DFT results

O12Se3Te [P-1] by MACE-MPA-0+D3(BJ) (machine-learned potential) -> bulk modulus K 103 GPa
hafnium diselenide (HfSe2) [P2_1/c], (001) slab, 13.2 Å thick film by RPBE (remark: doubtful: it includes the strain energy of another functional's geometry) -> surface energy γ 0.48 J/m²
antimony phosphate (SbPO4) [P2_1/m], atomically thin sheet, number of layers: 1 by r2SCAN+D3(BJ) -> hole effective mass (harmonic mean over directions) 1.346 m₀
Pt3SSe4Te [Cm], neutral tellurium on the platinum site (Te_Pt) (next to 2 S and 4 Se), pure-element reservoirs, 27-atom supercell by rev-vdW-DF2 -> E_form 1.41 eV
B-tantalum pentoxide(001) [C2/c], 5.4 Å thick film by PBEsol -> electron affinity χ 4.86 eV; vs measured: Ta2O5 (phase not stated): electron affinity = 3.2 eV
Ni3Te2 [P2_1/m] by PBE -> cell volume per atom 17.7 Å^3/atom; vs measured: volume = 17.41 Å³/atom (diffraction)
Zn4S3Te [Amm2] by PBEsol -> calculated bandgap energy 0.65 eV
calcium magnesium silicide (CaMgSi) [Pnma], (010) slab, 11.0 Å thick film by HSE06 -> calculated bandgap energy 0.54 eV; vs measured: bulk CaMgSi (Pnma): band gap = 0.26 eV (photoemission)
BCFe(10-10) [P6_3mc], 7.1 Å thick film by PBE (remark: doubtful: the cells may differ in a second way, such as a distortion that only some of them made, so their differences needn't come from the stated change) -> net magnetic moment μ 0.84 μ_B/atom
Hf2Zr2Nb2C3N3 [Pm] by PBE -> electronic density of states near the Fermi level (within about 0.4 eV) 0.267 states/eV per atom
AlGaInP3 [P3m1], magnesium substituting for aluminum (Mg_Al), substitution level 1/4 by PBE+D4 -> calculated widest gap in the density of states around E_F 1.146 eV, calculated electronic gap between occupied and empty levels 0.000 eV
BeO2Zn [P3m1] by PBE -> unit-cell edge length a 2.967 Å, lattice parameter c 5.010 Å
BiBr3 [C2/m], Pb substituting for Bi, 1 in 8 by r2SCAN+D3(BJ) -> unit-cell edge length a 7.151 Å, b-axis lattice constant 12.38 Å, lattice parameter c 6.843 Å, mean distance between the dopant and its 6 nearest neighbours 2.882 Å, relative change in volume per atom -0.404 %
Al2Ge2S5 [P-3m1], atomically thin sheet, number of layers: 1 by vdW-DF-C09 (remark: doubtful: the gap is so narrow that the bands may be crossed or inverted) -> calculated minimum direct band gap 1.151 eV
NiSi4Ti [R-3m] by SevenNet-l3i5 (machine-learned potential) -> second-order elastic constant C44 64.74 GPa
ordered Zr0.5Ti0.5O2 [P2_1] by PBEsol -> minimum atomic pair distance r_min 1.867 Å
TiRuGe [P4/nmm], Si substituting for Ge, 1 in 8 by rev-vdW-DF2 -> electronic density of states near the Fermi level (within about 0.4 eV) 0.558 states/eV per atom
Co2NiSi6 [C2/m], neutral hydrogen interstitial defect (H_i), supercell of 36 atoms by PBE -> maximum atomic displacement in the host lattice 0.111 Å
C54 TiSi2 [Fddd] by LDA -> electronic density of states near the Fermi level (within about 0.4 eV) 0.362 states/eV per atom
magnesium sulfide (MgS), (001) thin film, thickness t ≈ 10 Å by r2SCAN -> calculated bandgap energy 3.58 eV
CoHfNi3Si4Zr [P2] by r2SCAN+rVV10 -> electronic density of states near the Fermi level (within about 0.4 eV) 0.448 states/eV per atom, spin polarization around the Fermi energy -0.24 %, largest single-site spin moment (m_max) 1.010 Bohr magnetons
AlAs6Ga5 [P3m1], neutral arsenic on the gallium site (As_Ga) (site 5 of 5), supercell of 36 atoms by HSE06@PBE -> calculated widest gap in the density of states around E_F 0.661 eV, calculated electronic gap between occupied and empty levels 0.661 eV
ordered Sc0.25In0.5Al0.25N [Cmmm], neutral indium on the aluminum site (In_Al), pure-element reservoirs, 32-atom supercell by MACE-MPA-0 (machine-learned potential) -> E_form 2.49 eV
Co2Fe3Pt [P2/m] by r2SCAN -> electronic density of states near the Fermi level (within about 0.4 eV) 0.539 states/eV per atom, spin polarization around the Fermi energy -53.24 %, largest single-site spin moment (m_max) 3.113 Bohr magnetons